Computed values

compound  space group  case  theory  remark  result  observed
wurtzite CdTe  P6₃mc  -  PBE  -  Debye temperature from elastic wave velocities 154.8 K  CdTe (cubic, F-43m): Debye temperature 160 K
CdS  Cmc2₁  -  PBEsol  -  effective mass of electrons 0.12 mₑ  CdS (hexagonal, P63mc): electron mass 0.21 m_e
HfSeTe  -  two-dimensional crystal  r²SCAN  -  valence band maximum below the vacuum level 5.02 eV  -
ordered Hf₀.₇₅Zr₀.₂₅O₂  Pmm2  -  LDA  -  theoretical density 9.855 g/cm³; avg. NN distance rNN 2.055 Å; cell length a 3.536 Å; lattice constant b 7.071 Å; length of lattice vector c 5.085 Å; ⟨dNN⟩ (Zr site, 4-fold coordination) 2.068 Å  -
Ca₃ZnF₈  Cmmm  -3.6% (100) biaxial strain  PBE  -  effective mass of electrons 0.61 mₑ  -
In  Pm3̄m  -  PET-MAD-S 1.6 (machine-learned potential)  -  cell volume per atom 27.7 Å³/atom  In (I4/mmm): volume 26.14 Å³/atom (diffraction)
FePb2TaO6  Fm-3m  -1% uniaxial strain along [001]  PBE  not the ground state  maximum atom-resolved spin moment 3.918 μB; strain energy Es 21.47 meV atom⁻¹; uniaxial stress σ (positive in tension) -5.012 GPa  unstrained FePb2TaO6 (alloy, R3m): ordered moment 3.08 μB (for Fe, 10 K, neutron powder diffraction)
Mn₂PCl  R3̄m  at 1.5 gigapascals  PBE  -  cell length a 3.675 Å; length of lattice vector c 17.85 Å; theoretical density 4.206 g/cm³; avg. NN distance rNN 2.494 Å; shortest center-to-vertex distance in the P coordination polyhedron 2.372 Å; maximum first-shell bond length around phosphorus 2.372 Å  -
Hf3TiN4  Cmmm  -  PET-MAD-S 1.6 (machine-learned potential)  -  E_f -1.92 eV per atom  -
hexagonal CsCdBr₃  -  -0.5% [0001] uniaxial strain  PBEsol  -  cell length a 7.625 Å; length of lattice vector c 6.671 Å; theoretical density 4.795 g/cm³; avg. NN distance rNN 2.977 Å; shortest center-to-vertex distance in the Cd coordination polyhedron 2.768 Å; maximum first-shell bond length around cadmium 2.768 Å  unstrained CsCdBr3 (hexagonal, P63/mmc): a = 7.681, c = 6.726 Å, density 4.77 g/cm³
Mg2CuO2Cl2  I4/mmm  -  PBE  -  DOS near EF (about ±0.2 eV) 0.127 states/eV per atom  -
IrNiCu  P3m1  -  MACE-MPA-0 (machine-learned potential)  -  cell volume per atom 12.7 Å³/atom  -
Zr₃VN  Cmcm  -  PBE  -  theoretical density 6.495 g/cm³; avg. NN distance rNN 2.395 Å; cell length a 3.303 Å; lattice constant b 11.87 Å; length of lattice vector c 8.834 Å; ⟨dNN⟩ (V site, 8-fold coordination) 2.889 Å  -
CdP4  P21/c  -  SevenNet-l3i5 (machine-learned potential)  -  polycrystalline shear modulus in the Voigt-Reuss-Hill approximation 16.29 GPa; E_Hill 44.58 GPa; Voigt-Reuss-Hill Poisson ratio ν_VRH 0.368; vL (polycrystal) 4.577 km s⁻¹; polycrystalline transverse sound velocity 2.088 km s⁻¹; Debye temperature from elastic wave velocities 253.9 K  -
BaAl₂HfO₆  R32  at 3 gigapascals  PBE  -  cell length a 5.365 Å; length of lattice vector c 13.19 Å; theoretical density 7.056 g/cm³; avg. NN distance rNN 2.003 Å; shortest center-to-vertex distance in the Ba coordination polyhedron 2.505 Å; maximum first-shell bond length around barium 2.860 Å  -
Ru  Fm-3m  -  PBEsol  -  DOS near EF (about ±0.2 eV) 1.057 states/eV per atom; mean carrier speed at the Fermi energy 6.914 10⁵ m/s; polycrystalline shear modulus in the Voigt-Reuss-Hill approximation 203.4 GPa; E_Hill 507.7 GPa; c11 517.3 GPa; c12 245.6 GPa  Ru (P63/mmc): Young's modulus 414 GPa (annealed); Ru (hcp, P63/mmc): shear modulus 173 GPa
ScGaTe₂H₂  Pmm2  -  PET-MAD-S 1.6 (machine-learned potential)  -  E_f -0.35 eV per atom  -
MnO2  Pnnm  -  LAK  -  maximum atom-resolved spin moment 2.753 μB  MnO2 (rutile, P42/mnm): ordered moment 2.34 μB (for Mn, neutron scattering)
cotunnite (PbCl2)  Pnma  +3.6% biaxial strain in the (010) plane, other dimensions held  HSE06@PBE  -  calculated energy gap 4.76 eV  unstrained PbCl2 (orthorhombic, Pnma): band gap 4.86 eV (5 K, from n=1 and n=2 excitons, assumed hydrogenic, exciton series)
MnP-type NiGe  -  -  SevenNet-l3i5 (machine-learned potential)  -  cell volume per atom 13.6 Å³/atom  volume 13.40 Å³/atom (diffraction)
Sc₂ZrSiO₇  Cm  -  SevenNet-l3i5 (machine-learned potential)  -  cell volume per atom 13.5 Å³/atom  -
PbP  -  two-dimensional crystal  PBEsol  -  avg. NN distance rNN 2.623 Å; out-of-plane distance between the outermost atoms 5.872 Å; cell length a 4.020 Å; lattice constant b 24.04 Å; ⟨dNN⟩ (Pb site, 4-fold coordination) 2.719 Å  -
ordered ZnS₀.₅Se₀.₅  P6₃mc  -  SevenNet-l3i5 (machine-learned potential)  without LO-TO splitting  ω_max(Γ) 304 cm-1  -
KNbO₃  Amm2  -  PBEsol  -  cell volume per atom 12.8 Å³/atom  volume 12.94 Å³/atom (diffraction)